Simulation summary

With PBE, we obtain for monoclinic Ag3Cu5O4 (P2/m) (remark: doubtful) a cell parameter along the b axis of 5.944 Å and a unit-cell parameter c of 7.121 Å.

With PBEsol, we obtain for Cd substituting for Li (4-fold site) in LiH2N (C2) (1 in 8) (remark: doubtful) a cell parameter along the b axis of 10.19 Å.

Calculations on YbScSi2 (Amm2) (under +0.75% of biaxial strain in the (100) plane (on the ordered crystal's own axes)) with PBE yield a cell parameter along the b axis of 4.245 Å and a unit-cell parameter c of 10.46 Å.

Calculations on nitrogen replacing oxygen (site 2 of 3) in orthorhombic Ta2O5 (ditantalum pentoxide) (Cmmm) (dopant: N, 20%) with PBE (remark: doubtful) yield a cell parameter along the b axis of 13.25 Å.

Calculations on orthorhombic Au (gold) (Cmcm) (with +0.8% equibiaxial strain applied parallel to (11-20)) with PBE yield a cell parameter along the b axis of 5.101 Å and a unit-cell parameter c of 4.912 Å.

With PBE+D3(BJ), we obtain for orthorhombic ordered TiW0.5Mo0.5S4 (Pmm2) (remark: doubtful) a cell parameter along the b axis of 11.81 Å.

With PBEsol, we obtain for monoclinic NaN3 (sodium azide) (C2/m) a cell parameter along the b axis of 3.657 Å, a ρ of 1.873 g/cm³, a mean distance to the closest neighbouring atom of 1.505 Å and an average distance from Na to its 6 nearest neighbors of 2.500 Å. Measurements on it find a = 6.211, b = 3.658, c = 5.323 Å (on the paper's own axes). Measurements on NaN3 (F5_1, trigonal, R-3m) find a density of 1.846 g/cm³.

With PBE, we obtain for arsenic replacing sulfur in orthorhombic InS (indium(II) sulfide) (Pnnm) (dopant: As, 6.25%) a cell parameter along the b axis of 10.51 Å, a unit-cell parameter c of 4.004 Å, an average distance from the dopant site to its 3 nearest neighbors of 2.687 Å and a relative change in mean atomic volume of 3.349 %.